Calculated properties

Q: What does r2SCAN+D3(BJ)-ATM give for Se substituting for Br (next to 2 Ca) in Rb2CaBr4 [C2/m] (1 in 20)?
A: The total magnetization of the cell is 1 μ_B and the largest local magnetic moment (spin contribution) is 0.711 μ_B.

Q: What does PBEsol+DMFT give for VSnSe<sub>4</sub> [P-1]?
A: The long-time d-shell moment in the paramagnet (maximum over sites) is 1.014 μ_B, the max. instantaneous d moment is 2.016 μ_B and the m*/m<sub>band</sub> is 1.741.

Task: estimate the PBEsol result for a neutral copper-on-germanium antisite (CuGe) in CuAlGe [F-43m] (relative to the pure elements, supercell of 24 atoms).
Answer: defect formation enthalpy ΔH<sub>f</sub> 0.3 eV

Task: estimate the HSEsol result for a neutral Ti vacancy (14-fold site) in Ti3Co [Cmcm] (24-atom cell).
Answer: density of states N(E) averaged over approximately E<sub>F</sub> ± 0.4 eV 0.811 states/eV per atom

Task: estimate the r²SCAN result for a neutral yttrium monovacancy (VY) (3-fold site) in Y<sub>5</sub>Ir<sub>2</sub>Sb [Fmmm] (32-atom supercell).
Answer: mean outward relaxation of the nearest neighbours around the defect 0.116 Å and largest displacement magnitude among host-lattice atoms 0.464 Å

Task: estimate the HSE06 result for the RuPd<sub>2</sub>NiGe<sub>2</sub>(001) surface [P4<sub>2</sub>/nmc] (12.7 Å thin film).
Answer: WF 4.7 eV

Q: What does LDA give for a neutral S vacancy (next to 4 Zn) in MgZn3S2Se2 [Pm] (32-atom cell)?
A: The theoretical maximum bandgap in the neighbourhood of the Fermi energy is 2.108 eV and the theoretical HOMO-LUMO energy gap ΔE<sub>HL</sub> is 2.108 eV.

Q: What does PET-OMat-S (machine-learned potential) give for a neutral Na-on-Ba antisite (site 1 of 2) in NaBa3Ru2O9 [P-3m1] (30-atom cell, from the pure elements)?
A: The defect formation enthalpy ΔH<sub>f</sub> is 3.8 eV.

Task: estimate the PBEsol result for gallium incorporated on the cobalt sublattice (GaCo) (next to 9 Co and 3 Pd) in MnFe<sub>2</sub>Co<sub>4</sub>Pd<sub>2</sub> [P3m1] (6.25% Ga doping) (remark: doubtful: the cells may be in different spin or electronic states, so their differences needn't come from the stated change).
Answer: density of states N(E) averaged over approximately E<sub>F</sub> ± 0.4 eV 1.259 states/eV per atom, spin polarisation of the electronic states near the Fermi level -33.63 % and total magnetization of the cell 46.84 μ_B

Q: What does r2SCANh give for Sr2SnO4 [P42/ncm]?
A: The theoretical maximum bandgap in the neighbourhood of the Fermi energy is 4.551 eV and the theoretical HOMO-LUMO energy gap ΔE<sub>HL</sub> is 4.551 eV.
In experiments on Sr2SnO4 (Cmce), the optical gap is 4.6 eV (roughly, at an unstated temperature, by optical absorption).

Task: estimate the r²SCAN result for a neutral O interstitial in ScHf6N8 [Fm-3m] (30-atom cell).
Answer: largest displacement magnitude among host-lattice atoms 0.194 Å

Q: What does r²SCAN give for a neutral manganese-on-nickel antisite (Mn<sub>Ni</sub>) (site 2 of 5) in VMnNi<sub>14</sub> [P4/mmm] (32-atom supercell) (remark: doubtful)?
A: The mean outward relaxation of the nearest neighbours around the defect is 0.028 Å and the largest displacement magnitude among host-lattice atoms is 0.037 Å.

Q: What does optB88-vdW give for Zr<sub>6</sub>V<sub>5</sub>BiC<sub>2</sub> [R3m] (well-separated dopants)?
A: The density of states N(E) averaged over approximately E<sub>F</sub> ± 0.4 eV is 1.181 states/eV per atom.

Task: estimate the HSE12s result for a slab model of the (110) surface of Tl<sub>5</sub>BiTe<sub>4</sub> (around 9 Å in thickness, indices relative to the ordered structure's axes, outermost Tl exchanged for Rb).
Answer: EA 2.7 eV

Q: What does PBEsol give for a neutral interstitial copper atom (Cu<sub>i</sub>) in lanthanum niobate (LaNbO<sub>4</sub>) [P2/c] (24-atom supercell)?
A: The largest displacement magnitude among host-lattice atoms is 0.266 Å.

Task: estimate the HSE06 result for the rock salt strontium polonide(001) surface (6.8 Å thin film).
Answer: theoretical lowest direct bandgap 2.659 eV